Calculated properties

Task: estimate the BLYP result for NiPd (R-3m) (at the lattice parameters of CoNi).
Answer: net magnetic moment μ 0.48 μ_B/atom

Q: What does r²SCAN+SOC give for B3O6Y (Ibam) (under biaxial strain of -2.4% in the (100) plane)?
A: The hole effective mass mh* harmonically averaged over directions is 2.409 m_0, the E(ε) − E(0) is 15.96 meV atom⁻¹ and the average in-plane stress (tensile positive) is -11.36 GPa.

Q: What does GW (G0W0@PBEsol) give for InF3 (R-3c)?
A: The calculated band gap Eg is 7.45 eV.
In experiments on it, the band gap is 8.2 eV.

Task: estimate the DFT (PBE) result for C15 Fe2Zr.
Answer: ΔHf -0.27 eV atom⁻¹
In experiments on Fe2Zr (Fd-3m), the formation enthalpy is -75 kJ/mol, or -0.26 eV/atom.

Q: What does PBE0@PBE give for AsClO4Y4 (C2/m)?
A: The calculated direct band gap is 1.848 eV.

Task: estimate the r²SCAN+D4 result for GaAlO3 (Pnma) (remark: doubtful: it includes the strain energy of another functional's geometry).
Answer: ΔE (vs. R3 phase) 85.91 meV atom⁻¹

Q: What does r2SCAN meta-GGA give for MoNb2O6 (P4_2/mnm) (-2.25% uniaxial strain parallel to [001])?
A: The a-axis lattice constant is 4.955 Å, the unit cell dimension c is 8.390 Å, the crystal density is 6.091 g/cm^3, the average nearest-neighbour interatomic distance is 2.014 Å, the minimum first-shell distance around Mo is 2.052 Å and the longest Mo–X distance (X = first-shell neighbor) is 2.099 Å.

Task: estimate the GFN1-xTB (tight binding) result for GeN8Si5 (Pm) (under biaxial strain of +3% in the (001) plane).
Answer: CBM effective mass 1.04 m_0

Task: estimate the GW (G0W0@PBE) result for Ba2O6TiZr (Fm-3m) (+1.5% equibiaxial strain in (001), other strain components zero).
Answer: calculated band gap Eg 3.65 eV
Experiment gives unstrained Ba2O6TiZr (alloy, Pm-3m) a band gap of 3.3 eV (diffuse reflectance).

Q: What does PBE+D3(BJ) give for CdHgCl2Br2 (P21/m) (+1.6% uniaxial strain along [010]) (remark: doubtful)?
A: The hole effective mass mh* harmonically averaged over directions is 1.253 m_0.

Task: estimate the PET-OMAD-S (machine-learned potential) result for Au3Cu3In2 (Amm2).
Answer: ΔHf -0.06 eV atom⁻¹

Task: estimate the DFT (PBEsol) result for L10 FeNi (at 20 gigapascals).
Answer: net magnetic moment μ 1.57 μ_B/atom
In experiments on Fe0.5Ni0.5 (alloy, Fm-3m) at ambient pressure, the saturation moment per atom is 1.65 μB (magnetisation).

Q: What does GFN1-xTB (tight binding) give for CGeSi8 (Imm2)?
A: The lowest zone-centre optic mode frequency (negative when imaginary) is 81.79 1/cm.

Task: estimate the DFT (PBEsol) result for AgRu2Ta (Fm-3m) (at 20 gigapascals).
Answer: N(E) within ~0.2 eV of EF 1.182 states/eV per atom and mean magnitude of the group velocity on the Fermi surface 3.396 10⁵ m/s

Task: estimate the rSCAN result for wurtzite InSb (P6_3mc) (at 0.5 gigapascals) (remark: doubtful: the gap is so narrow that the bands may be crossed or inverted).
Answer: calculated direct band gap 0.117 eV
In the lab, InSb (cubic, F-43m) at ambient pressure shows a band gap of 0.18 eV (300 K).

Task: estimate the DFT (PBE) result for HfO4Si (F-43m) (under biaxial strain of -2.4% in the (001) plane).
Answer: lowest zone-centre optic mode frequency (negative when imaginary) -57.05 1/cm, orientationally averaged electronic relative permittivity εr,∞ 2.236, isotropically averaged refractive index n(λ → ∞) 1.495 and birefringence (ne − no) 0.030
Experimentally, unstrained HfO4Si (phase not stated) has an electronic permittivity of 3.8.

Q: What does PBE+D3(BJ) give for ClLiNV (P-6m2)?
A: The ΔHf is -0.86 eV atom⁻¹.

Task: estimate the DFT (PBE) result for N2VW (P4/mmm).
Answer: N(E) within ~0.2 eV of EF 0.730 states/eV per atom, mean magnitude of the group velocity on the Fermi surface 4.176 10⁵ m/s, degree of spin polarisation around EF 20.84 % and largest atomic spin magnetic moment 1.007 μ_B

Q: What does PBE+D3(BJ) give for kochkarite (Bi4PbTe7) (P-3m1) (under biaxial strain of -0.75% in the (0001) plane)?
A: The CBM effective mass is 0.11 m_0.
When Bi4PbTe7 (P-3m1) is measured, the electron mass is 0.29 m_e (298 K, effective carrier mass, strongly degenerate n-type, plasma-edge reflectivity).

Task: estimate the Tersoff (force field) result for GeSi (Cm).
Answer: arithmetic mean of the Voigt and Reuss shear moduli 55.89 GPa, Young's modulus E in the Hill approximation 137.9 GPa, Poisson's ratio (Voigt–Reuss–Hill average) 0.234, estimated Vickers hardness (empirical correlation) 8.440 GPa, speed of sound (longitudinal, polycrystalline) 6.397 km s⁻¹ and transverse sound velocity vt of the polycrystalline aggregate 3.771 km s⁻¹

Task: estimate the r²SCAN+D4 result for wurtzite AlSb (P63mc).
Answer: volume per atom 29.2 Å³/atom
Measurements on AlSb (F-43m) find a volume of 28.86 Å³/atom (diffraction).

Task: estimate the GFN1-xTB (tight binding) result for wurtzite CuCl (P63mc).
Answer: lowest zone-centre optic mode frequency (negative when imaginary) 50.81 1/cm

Q: What does DFT-LDA give for rock salt GaN (Fm-3m) (under biaxial strain of -1.5% in the (001) plane)?
A: The lowest zone-centre optic mode frequency (negative when imaginary) is 126.8 1/cm.

Q: What does Stillinger-Weber (force field) give for Hg5Se2Te3 (R3m) (under biaxial strain of +1% in the (001) plane)?
A: The lowest zone-centre optic mode frequency (negative when imaginary) is 22.43 1/cm.

Task: estimate the DFT-LDA result for SnSiO4 (I-4m2).
Answer: hole effective mass mh* harmonically averaged over directions 2.755 m_0, arithmetic mean of the Voigt and Reuss shear moduli 71.81 GPa, Young's modulus E in the Hill approximation 192.3 GPa, C11 312.9 GPa and C12 126.4 GPa

Task: estimate the SevenNet-0 (machine-learned potential) result for AgCrO2 (P2/m) (remark: doubtful).
Answer: volume per atom 12.7 Å³/atom
Experiment gives AgCrO2 (R-3m) a volume of 11.90 Å³/atom (diffraction).

Task: estimate the r2SCAN meta-GGA result for MoN4Zr3 (Cmmm).
Answer: N(E) within ~0.2 eV of EF 0.265 states/eV per atom

Task: estimate the DFT (PBE) result for a two-dimensional structure of Ge.
Answer: vacuum work function 4.78 eV

Q: What does MS2 give for TaAl (Cmmm) (remark: doubtful: it includes the strain energy of another functional's geometry)?
A: The ΔHf is -0.22 eV atom⁻¹.
Experiment gives TaAl (phase not stated) a formation enthalpy of -19.2 kcal/mol (298 K).

Q: What does DFT (PBE) give for Ge2Ni2SnTb3 (Cmcm)?
A: The ΔHf is -0.75 eV atom⁻¹.

Task: estimate the r2SCAN meta-GGA result for O5Tl5V (C2/m).
Answer: largest atomic spin magnetic moment 0.000 μ_B

Q: What does DFT (PBEsol) give for CdZnF4 (Cmmm) (at 12 GPa)?
A: The longest F–X distance (X = first-shell neighbor) is 2.164 Å and the relative volume variation is -9.314 %.